Simulation summary

AlO4W [C2/m] was studied in HSE, where its calculated smallest direct gap equals 2.401 eV and its median energy of the optical transitions equals 7.563 eV.
C22H32O4 [P-1] was studied in DD-PBE0, where its calculated smallest direct gap equals 5.898 eV.
Within GGA-PBEsol, AlFeMgNb [F-43m] (using the MgNbRuAl cell parameters) is found to have a calculated smallest direct gap of 1.050 eV.
Br5Cs2Sc [P4/mmm] was studied in HSE, where its calculated smallest direct gap equals 4.239 eV, its shear modulus (Hill average) equals 4.99 GPa, its Young's modulus (Hill average) equals 12.67 GPa, its elastic constant C11 equals 15.63 GPa, its elastic constant C12 equals 1.37 GPa and its elastic constant C13 equals 4.82 GPa.
RbY2TlSe4 [P-6m2] was studied in HSE, where its calculated smallest direct gap equals 3.336 eV.
Within HSE, InNa2ScSe4 [I-4] (remark: doubtful: it relaxed to a cell whose proportions differ from the given one's by over 8%) is found to have a calculated smallest direct gap of 3.426 eV.
IrPSb [P2_1/c] (biaxially strained by -0.8% in the (001) plane) was studied in HSE, where its calculated smallest direct gap equals 1.584 eV, its energy relative to the unstrained cell equals 3.132 meV/atom and its mean in-plane stress, positive in tension equals -3.375 GPa.
Within sX-LDA, Sc2Se2S [R3m] is found to have a calculated smallest direct gap of 2.708 eV and a hole mass (harmonic mean over directions) of 0.785 m_e.
LiNbO3-type MgO3Ti (under uniaxial strain of +1.5% in the [1-100] direction) was studied in DD-RSH-CAM, where its calculated smallest direct gap equals 6.827 eV. In experiments on unstrained MgO3Ti (R-3), the band gap is 3.7 eV (298 K).
kesterite CdCu2GeSe4 was studied in HSE, where its calculated smallest direct gap equals 1.067 eV and its median energy of the optical transitions equals 5.277 eV. Experiment gives CdCu2GeSe4 (α, stannite type, I-42m) a band gap of 1.2 eV.
C26H10N4 [P-1] (pressurized to 2 GPa) was studied in DFT-LDA, where its calculated smallest direct gap equals 0.386 eV.
LaY2Al3O9 [Cm] was studied in GW (G0W0@HSE06), where its calculated smallest direct gap equals 4.422 eV.
As2BiCa4Cd2Sb [Cm] (using the Ca4Mg2As2BiSb cell parameters) was studied in mBEEF, where its calculated smallest direct gap equals 0.744 eV.
rhombohedral Se [R-3] (pressurized to 4.5 GPa) was studied in DFT-LDA, where its calculated smallest direct gap equals 0.986 eV. As measured, Se (P3221) at ambient pressure has a smallest direct gap of 1.95 eV (at an unstated temperature).
O2Pb2Se2Zr [I4/mmm] (under uniaxial strain of +3% in the [110] direction) was studied in optB88-vdW, where its calculated smallest direct gap equals 1.641 eV.
Within DD-RSH-CAM, C6H4BrNO [P2_1] (pressurized to 1 GPa) is found to have a calculated smallest direct gap of 3.835 eV.
C6H6S6 [P2_1/c] (under uniaxial strain of +0.8% in the [010] direction) was studied in r2SCANh, where its calculated smallest direct gap equals 3.380 eV.
Within HSE, InGaS3 [P61] (+1% biaxial strain in the (0001) plane) is found to have a calculated smallest direct gap of 3.265 eV, an energy relative to the unstrained cell of 0.612 meV/atom and a mean in-plane stress, positive in tension of 0.505 GPa. In the lab, unstrained InGaS3 (P61) shows a band gap of 2.73 eV (imaging spectroscopic ellipsometry).
Within r2SCAN+D3(BJ), AgC4N3 [Ima2] (pressurized to 2 GPa) is found to have a calculated smallest direct gap of 3.625 eV.
F3HSi [P6_3] (pressurized to 8 GPa) was studied in TASK, where its calculated smallest direct gap equals 11.35 eV.
wurtzite SZn was studied in HSE06@PBE, where its calculated smallest direct gap equals 3.377 eV. In experiments on it, the band gap is 3.91 eV (2H, 2 K, gap at Gamma).
Within GW (G0W0@HSE06), SiSn [P3m1] is found to have a calculated smallest direct gap of 0.950 eV.
C7H5P [Pc] (+0.5% uniaxial strain along [010]) was studied in r2SCAN0 (remark: doubtful: the cell may not be fully relaxed), where its calculated smallest direct gap equals 5.043 eV.
Sn2H7N3O2 [P-1] was studied in HSE06+D3(BJ), where its calculated smallest direct gap equals 4.162 eV.